{"formula": "α-ZrSi", "case": "(001) slab, 10.6 Å thick layer", "xc": "LDA", "work function [eV]": 4.10}
{"formula": "layered hexagonal AlN", "case": "(11-20) slab, 8.3 Å thick layer", "experiment": "AlN (wurtzite, P63mc): electron affinity 1.9 eV (298 K)", "xc": "PBE", "EA [eV]": 2.77}
{"formula": "CsRbTeSe4", "sg": "Cm", "case": "neutral Te-on-Se antisite (site 2 of 2), 28-atom cell", "xc": "PBE", "theoretical maximum gap around the Fermi energy [eV]": 0.965, "theoretical E_LUMO − E_HOMO [eV]": 0.965}
{"formula": "ordered W0.5Mo0.5Se2", "sg": "Pmma", "case": "2D sheet, 2 monolayers", "xc": "HSE06@PBE", "ionisation energy [eV]": 5.18}
{"formula": "GeSi2N4", "sg": "P2_1/m", "case": "(010) slab, 4.4 Å thick layer", "xc": "PBE", "EA [eV]": 5.16}
{"formula": "ordered Cd0.25Mg0.25Zn0.5O", "sg": "Pm", "xc": "r²SCAN", "cell volume per atom [Å^3/atom]": 12.9}
{"formula": "Ti2PbBiO6", "sg": "R3", "case": "sheet, 1 layer", "xc": "PBE", "remark": "doubtful", "work function [eV]": 2.04}
{"formula": "LaRhGe3", "sg": "I4mm", "case": "(100) slab, 8.9 Å thick layer", "xc": "PBE", "work function [eV]": 4.05}
{"formula": "W2MoS6", "sg": "Cm", "case": "2D sheet, 1 layer thick", "xc": "rev-vdW-DF2", "EA [eV]": 4.34}
{"formula": "GaInN2", "sg": "R-3m", "xc": "PBEsol", "ΔE_f [eV atom⁻¹]": 0.03}
{"formula": "cubic Rb2GeF6", "sg": "Fm-3m", "xc": "SevenNet-0 (machine-learned potential)", "ΔE_f [eV atom⁻¹]": -2.74}
{"formula": "Mg6SbAs3", "sg": "R-3m", "xc": "PET-OMat-S (machine-learned potential)", "K_0 [GPa]": 45}
{"formula": "AlIn2Ga9Se3S9", "sg": "P31m", "xc": "MACE-MPA-0+D3(BJ) (machine-learned potential)", "cell volume per atom [Å^3/atom]": 23.7}
{"formula": "beta-GaSe", "case": "2D sheet, 2 monolayers", "experiment": "bulk GaSe (P63/mmc): smallest direct gap 1.97 eV (powder, diffuse reflectance)", "xc": "HSE06@PBE", "theoretical smallest direct gap [eV]": 2.287}
{"formula": "CaAgP", "sg": "P-62m", "experiment": "volume 19.93 Å³/atom (diffraction)", "xc": "PET-OMat-S (machine-learned potential)", "cell volume per atom [Å^3/atom]": 20.2}
{"formula": "VSnS3Se", "sg": "P2_1/m", "xc": "r²SCAN", "average DOS within approximately ±0.4 eV of the Fermi level [states/eV per atom]": 0.492, "near-E_F spin polarization [%]": 58.55, "largest local spin magnetic moment μ_spin [μB]": 1.298}
{"formula": "Pb4SnSe3Te2", "sg": "R3m", "xc": "HSEsol", "theoretical smallest direct gap [eV]": 0.784}
{"formula": "half-Heusler ZrNiSn", "experiment": "volume 19.04 Å³/atom (diffraction)", "xc": "PBEsol", "cell volume per atom [Å^3/atom]": 18.6}
{"formula": "VSe2", "sg": "P-3m1", "xc": "r²SCAN", "remark": "not the ground state", "average DOS within approximately ±0.2 eV of the Fermi level [states/eV per atom]": 0.432, "Fermi-surface average of v_F [10⁵ m/s]": 2.576, "near-E_F spin polarization [%]": 49.86, "largest local spin magnetic moment μ_spin [μB]": 1.197}
{"formula": "GeSiN2O", "sg": "Cc", "case": "(010) slab, 5.7 Å thick layer", "xc": "HSE06@PBE", "theoretical smallest direct gap [eV]": 3.343}
{"formula": "Cd3SSeTe", "sg": "P3m1", "case": "point defect Ga(Cd) (site 6 of 6), 1 out of 18", "xc": "PBEsol", "remark": "doubtful: the moment doesn't fit the electron count, so bands are partly filled on this k-mesh", "total spin moment per cell [μB]": 0.556, "largest local spin magnetic moment μ_spin [μB]": 0.090}
{"formula": "PtCuAl4", "sg": "R-3m", "case": "(11-20) slab, 4.1 Å thick layer", "xc": "PBEsol", "average nearest-neighbor distance [Å]": 2.459, "film thickness t from the outermost nuclear positions [Å]": 2.084, "shortest interatomic distance [Å]": 2.444}
{"formula": "TiZrSnS6", "case": "2D sheet", "xc": "r²SCAN", "remark": "doubtful: it includes the strain energy of another functional's geometry", "ΔE_f [eV atom⁻¹]": -1.21}
{"formula": "Si3N4", "case": "(0001) slab, thickness ~7 Å, As replacing the outermost N atoms", "xc": "HSE06@PBE", "theoretical E_gap [eV]": 2.01}
{"formula": "Pt2Ni", "sg": "P-3m1", "case": "(0001) surface, 19.4 Å film", "xc": "LDA", "remark": "doubtful: it includes the strain energy of another functional's geometry", "E_surf [J/m²]": 1.61}
{"formula": "C15 YAl2", "xc": "r2SCAN+D3(BJ)-ATM", "remark": "doubtful: the average over energy may be far from the value at the Fermi level itself, and can even change the other way", "average DOS within approximately ±0.4 eV of the Fermi level [states/eV per atom]": 0.451}
{"formula": "β-CuCl", "case": "(10-10) slab, 13.2 Å thick layer", "xc": "PBE", "E_surf [J/m²]": -0.12}
{"formula": "YBi2SbS6", "sg": "Cm", "xc": "rVV10", "theoretical maximum gap around the Fermi energy [eV]": 0.966, "theoretical E_LUMO − E_HOMO [eV]": 0.966}
{"formula": "CuCrSe2", "sg": "R3m", "experiment": "a = 3.669, c = 19.4 Å", "xc": "LDA", "unit-cell parameter a [Å]": 3.641, "c-axis lattice parameter [Å]": 18.56}
{"formula": "ordered Ga0.75Al0.25P0.75As0.25", "sg": "R3m", "case": "neutral point defect Vac(As), periodic cell with 32 atoms", "xc": "LDA", "theoretical maximum gap around the Fermi energy [eV]": 0.402, "theoretical E_LUMO − E_HOMO [eV]": 0.000}
{"formula": "YSc2AlO6", "sg": "R3", "xc": "LDA", "K_0 [GPa]": 196}
{"formula": "ordered YSc0.5In0.5N2", "sg": "Cm", "case": "(010) slab, 8.4 Å thick layer", "xc": "PBE", "E_surf [J/m²]": 2.01}